When ScMoGa₂ [Pmm2] ((001) in-plane biaxial strain of +2%, no out-of-plane cell relaxation) is calculated with PBE, the density of states within about 0.2 eV of the Fermi level is 0.741 states/eV per atom, the mean Fermi velocity is 2.965 10⁵ m/s, the energy relative to the unstrained cell is 10.24 meV/atom and the mean in-plane stress, positive in tension is 4.865 GPa.

When O3-KCrS₂ (ferromagnetic) is calculated with PBEsol+U, the computed band gap is 1.14 eV.

We ran r2SCAN+rVV10 on NbReS₂Se₂ [P3m1] and found that its density of states within about 0.2 eV of the Fermi level is 0.704 states/eV per atom.

We ran PBE+D3 on CdZnGa₄O₈ [C2/m] (remark: doubtful) and found that its hole mass (harmonic mean over directions) is 1.645 m_e.

We ran PBEsol on TaZrN2 [P-6] and found that its volume is 12.1 Å³/atom.

When Sc₂GeSnO₆ [R3] is calculated with r2SCAN, the mean electron effective mass is 0.83 m_e.

When TiHfO₄ [Cmmm] ((001) in-plane biaxial strain of +1.6%, no out-of-plane cell relaxation) is calculated with LDA, the mean electron effective mass is 0.93 m_e.

When ScNi2 [Fd-3m] is calculated with r2SCAN, the density of states within about 0.2 eV of the Fermi level is 0.689 states/eV per atom.

We ran LDA on VO₂ [Pmc2₁] (pressurized to 3 GPa) (remark: not the ground state; doubtful: the cells may differ in a second way, such as a distortion that only some of them made, so their differences needn't come from the stated change) and found that its net magnetic moment is 0.01 μB/atom.

We ran BKS (force field) on SiO₂ [Cc] (uniaxial [010] strain of -1.2%) (remark: doubtful: it relaxed to a cell whose proportions differ from the given one's by over 8%) and found that its volume is 14.4 Å³/atom. Measurements on unstrained SiO2 (Cc) find a volume of 14.74 Å³/atom (diffraction).

When Pt₂S₂SeTe [Cm] (-3% [010] uniaxial strain, lateral dimensions fixed) is calculated with PBE+D3(BJ), the mean distance to the nearest neighbour is 2.463 Å, the shortest distance from S to its first shell of neighbours is 2.391 Å and the longest distance from S to its first shell of neighbours is 2.488 Å.

When HfSSe [P-3m1] (P-3m1 order with 12% unlike pairs) is calculated with MACE-MPA-0+D3(BJ) (machine-learned potential), the formation energy is -1.53 eV/atom.

When W₃Pt₂Si₄ [C2/m] is calculated with r2SCAN, the formation energy is -0.01 eV/atom.

When CsW3Cl9 [P-3] (+0.8% biaxial strain in the (0001) plane) is calculated with r2SCAN, the strain normal to the (0001) plane is -0.571 %.

We ran TPSS on InGaPAs [P3m1] and found that its volume is 24.8 Å³/atom.

We ran PBE on In₅Bi₃ [I4/mcm] (pressurized to 4 GPa) and found that its volume is 27.4 Å³/atom.

We ran GW (G0W0 from PBEsol) on cubic perovskite BaTiO₃ (ε_biax = -0.8% in the (001) plane) and found that its computed band gap is 3.20 eV. Experimentally, unstrained BaTiO3 (Pm-3m) has a band gap of 3.41 eV (thermal gap from high-temperature equilibrium conductivity (above 600 C), conductivity minimum vs PO2).

When TiWCu2 [P4/mmm] is calculated with PBEsol, the formation energy is 0.16 eV/atom.

We ran PBEsol on Sc₂Pt₈GaSb [R3m] (pressurized to 12 GPa) and found that its volume is 16.3 Å³/atom.

We ran PET-OMat-S+D3(BJ) (machine-learned potential) on BiSbSe₂Te [R3m] (ε_biax = -1.5% in the (0001) plane) and found that its volume is 28.8 Å³/atom.

We ran PBE0 on cubic perovskite PbTiO₃ (starting from the Pm-3m structure) and found that its computed band gap is 3.44 eV.

When LaRu2Ge2 [I4/mmm] (+2% biaxial strain in the (110) plane) is calculated with PBE, the volume is 19.8 Å³/atom.

We ran MACE-MPA-0 (machine-learned potential) on VZr [Pm-3m] (-1.2% uniaxial strain along [001]) and found that its energy relative to the unstrained cell is 0.735 meV/atom and its uniaxial stress, positive in tension is -1.054 GPa.

We ran MACE-MPA-0+D3(BJ) (machine-learned potential) on KScTi₂O₆ [P4/mmm] and found that its shear modulus (Hill average) is 69.60 GPa, its Young's modulus (Hill average) is 185.9 GPa, its elastic constant C11 is 310.3 GPa, its elastic constant C12 is 124.5 GPa, its elastic constant C13 is 103.0 GPa and its elastic constant C33 is 421.3 GPa.

When BaSrTi2O6 [Amm2] is calculated with PBEsol (remark: without LO-TO splitting), the highest zone-center phonon frequency is 715 cm-1.

We ran PBE on HfTaCN [Pmn2₁] (remark: doubtful: it includes the strain energy of another functional's geometry) and found that its energy relative to the P3m1 order with 25% unlike pairs is -7.580 meV/atom.

When CuInGeS4 [I-4] (-1.2% biaxial strain in the (001) plane) is calculated with CHGNet 0.3.0 (machine-learned potential), the volume is 22.8 Å³/atom.

We ran LDA on CSn₂ [Imma] and found that its volume is 19.8 Å³/atom.

We ran PBE0@PBE on CO₂ [P3₁21] (pressurized to 4 GPa) and found that its computed band gap is 9.42 eV.

We ran r2SCAN on NiSi₂ [Fm3̄m] (remark: without LO-TO splitting) and found that its highest zone-center phonon frequency is 333 cm-1.

When PbSiGe₂ [P4̄m2] is calculated with rVV10, the volume is 27.7 Å³/atom.

We ran PBEsol on CaMgF₄ [Cmmm] (uniaxial [100] strain of +3.6%) and found that its volume is 13.5 Å³/atom.